Computed values

K1 O3 Rb1 Sn2 [R-3m, no. 166] by MACE-MPA-0 (machine-learned potential) → elastic constant C44 6.38 GPa, Poisson's ratio (Hill average) 0.229, longitudinal speed of sound in a polycrystal 3.223 km/s, transverse speed of sound in a polycrystal 1.912 km/s, elastic Debye temperature 219.1 K
C6H14Cl4CoAs2 [P21/c] by r2SCAN+rVV10 → formation energy -0.29 eV/atom
Mg1 Pb5 Se3 Te3 [P3m1, no. 156] by revTPSS → calculated smallest direct gap 0.736 eV
Nb1 Re1 S8 Zr2 [Imm2, no. 44], -1.5% uniaxial strain along [001] by rVV10 → density of states within about 0.4 eV of the Fermi level 0.307 states/eV per atom, energy relative to the unstrained cell 1.785 meV/atom, uniaxial stress, positive in tension -1.861 GPa
CsRbK2Sr4Bi4 [I4mm], -1.6% biaxial strain in the (001) plane by r²SCAN → strain normal to the (001) plane 1.415 %
ordered LaTa0.5Nb0.5O4 [P2, no. 3], +1.5% shear strain between [100] and [010] by G0W0+BSE (remark: doubtful) → binding energy of the lowest direct exciton 0.942 eV, refractive index at 589 nm with excitons 2.171
Ni3 Te4 [R-3m, no. 166] by rev-vdW-DF2 → volume 21.0 Å³/atom
CH8N4O4Te [P-1, no. 2], +2% biaxial strain in the (100) plane by r2SCAN+D3(BJ) → electron effective mass 1.03 m_e
ordered Mg0.5Cd0.5S [Cm, no. 8] by HSE06 → volume 24.1 Å³/atom
gold(III) chloride [P2_1/c, no. 14], at 1.5 GPa by MGGAC → calculated smallest direct gap 1.768 eV
URuB4 [Cmmm] by HSE06 → density of states within about 0.4 eV of the Fermi level 0.338 states/eV per atom
YAgCuSn [F-43m] by HSE06 (remark: doubtful: it includes the strain energy of another functional's geometry) → formation energy -0.40 eV/atom
Cd6 S3 Se4 Sn1 [Cm, no. 8], +1% biaxial strain in the (001) plane by r²SCAN → lattice constant a 17.50 Å, lattice constant b 4.036 Å, lattice constant c 9.713 Å, density 6.308 g/cm³, mean distance to the nearest neighbour 2.775 Å, shortest distance from Se to its first shell of neighbours 2.764 Å
C22H24S4 [P-1, no. 2] by SevenNet-l3i5+D3(BJ) (machine-learned potential) → volume 9.7 Å³/atom [experiment: volume = 10.50 Å³/atom (293 K, diffraction)]
In4Al2Sb3As3 [P-4m2] by r²SCAN (remark: doubtful) → extinction coefficient at 589 nm 0.831
Al8 As1 N2 P3 Sb2 [C2, no. 5] by PBEsol → volume 19.1 Å³/atom
C4 Nb1 Si3 [R3m, no. 160] by PBEsol → calculated band gap 0.00 eV
TaNb6WC4 [P3m1] by rev-vdW-DF2 → density of states within about 0.4 eV of the Fermi level 0.441 states/eV per atom
IrCo4Ag3 [P3m1] by PET-OMat-S (machine-learned potential) → bulk modulus 149 GPa
C6H10N22O4 [P-1, no. 2] by HSE06+D3(BJ) → lowest optical phonon at the zone centre (negative if imaginary) 43.08 cm⁻¹
Al1 Cu5 [P2/m, no. 10] by EAM (force field) (remark: doubtful: it relaxed to a cell whose proportions differ from the given one's by over 8%) → bulk modulus 88 GPa
F6 In1 Sb1 V1 [P3, no. 143], spins 120° spiral by HSE06 → magnetic moment 0.00 μB/atom
Au1 Ga1 Sc1 [P-6m2, no. 187] by HSE06 (remark: doubtful: it includes the strain energy of another functional's geometry) → formation energy -0.79 eV/atom
Ti2TaVGe2 [Immm] by r²SCAN → formation energy -0.60 eV/atom
La5CSe4 [I4] by mBEEF → formation energy -1.74 eV/atom
Cu2 In1 Te4 Y1 [P2/m, no. 10] by AM05 → formation energy -0.46 eV/atom
Hf2ZrW3N6 [P-62m] by TPSS → density of states within about 0.4 eV of the Fermi level 0.216 states/eV per atom
Fe1 Ni4 Pd2 Pt1 [Pm, no. 6] by EAM (force field) → bulk modulus 172 GPa
CoGe2 [P42/mnm], +2% biaxial strain in the (001) plane by PET-OMat-S (machine-learned potential) → energy relative to the unstrained cell 8.142 meV/atom, mean in-plane stress, positive in tension 3.697 GPa
Fe3Pt2Pd [P4/mmm], spins parallel by PBEsol → lattice constant a 2.681 Å, lattice constant c 11.14 Å, density 13.77 g/cm³, mean distance to the nearest neighbour 2.652 Å
BaZnGa2In [I-4m2] by r²SCAN → formation energy -0.45 eV/atom
SrCaV2O7 [C2] by r²SCAN → calculated smallest direct gap 3.857 eV